First-principles data

In$_2$GaB$_3$N$_6$ [P$\bar{6}$, No. 174] / HSE06@PBE / calculated band-gap energy 2.9 eV
Al$_5$Sb$_2$PAs$_2$ [Cm, No. 8] / PBE / calculated band-gap energy 1.0 eV
Ga$_2$AlAs$_3$ [Imm2, No. 44], (100) surface plane, 10.2 Å film / PBE0@PBE / calculated band-gap energy 2.2 eV
TaAsCl [R3m, No. 160], 2D sheet, 2 layers / LDA / calculated band-gap energy 0.0 eV
LaAgF$_4$ [R$\bar{3}$m, No. 166], (11$\bar{2}$0) surface plane, 6.2 Å film / HSE06@PBE / calculated band-gap energy 4.7 eV
FeCu$_3$ [P4/mmm, No. 123] / PBE / calculated band-gap energy 0.0 eV
Cu$_2$GeSe$_4$ [I$\bar{4}$2m, No. 121], (101) surface plane, 4.8 Å film / PBE / calculated band-gap energy 0.0 eV
AlGa3P3As [Cm] / HSE06@PBE / calculated band-gap energy 2.1 eV
alpha-PtO2 [P-3m1], sheet, 1 layer / r2SCAN+D3(BJ) / calculated band-gap energy 2.0 eV; vs experiment: PtO2 (P-3m1): band gap = 1.8 eV (nanostructure, quoted from Jin et al.)
NaLiNb$_2$Br$_{12}$ [Pc, No. 7], 2D sheet, 1 layer / HSE06@PBE / calculated band-gap energy 2.9 eV
zinc-blende GaN [F-43m] / HSE06 / calculated band-gap energy 3.1 eV; vs experiment: band gap = 3.23 eV (zincblende, 298 K)
KNaSe [Pnma, No. 62] / HSE06@PBE / calculated band-gap energy 2.9 eV
CoPtSi$_4$ [R$\bar{3}$m, No. 166], (11$\bar{2}$0) surface plane, 5.8 Å film / PBE / calculated band-gap energy 0.0 eV
NaLi$_5$CdBr$_8$ [Immm, No. 71] / PBEsol / calculated band-gap energy 3.2 eV
BaNCSCl [P21/m], (010) surface, 9.3 Å film / HSE06@PBE / calculated band-gap energy 5.3 eV
W$_3$MoS$_4$Te$_3$Se [Pm, No. 6] / LDA / calculated band-gap energy 0.6 eV